Within DFT (r2SCAN), Hf2Ti3Sn5O15 in Pmm2 is found to have a formation energy of -2.52 eV/atom.

Within DFT (r2SCAN), the (001) face of intermetallic Pd4Au3Al in I4/mmm is found to have a surface energy of 1.46 J/m2.

Within DFT (r2SCAN), the (100) face of magnesium sulfide MgS2 in Pa-3 is found to have a surface energy of 0.48 J/m2.

Experiment gives YAg (Pm-3m) a band gap of 0 eV (B2 (CsCl type), a metal, no gap). B2 YAg was studied in hybrid DFT (HSE06), where its calculated band gap equals 0.00 eV.

the calcium carbide CaC12 in P6/mmm was studied in r²SCAN+rVV10, where its surface energy of the lowest termination of the easiest face equals 0.25 J/m² and its work function of the lowest termination of the easiest face equals 3.54 eV.

YSc3O6 in Ia-3 was studied in an estimate of Ce³⁺'s light (PBEsol ΔSCF and a learned potential's force constants, scaled to measurement), where its estimated energy of Ce³⁺'s 5d-4f emission equals 2.13 eV.

Within evGW0 from r²SCAN, Sr3Ga2O6 in I4/mmm is found to have a least direct gap by evGW0 of 4.38 eV.

Tl2PbS2 in P-3m1 was studied in r²SCAN+rVV10, where its net magnetic moment equals 0.00 μB/atom.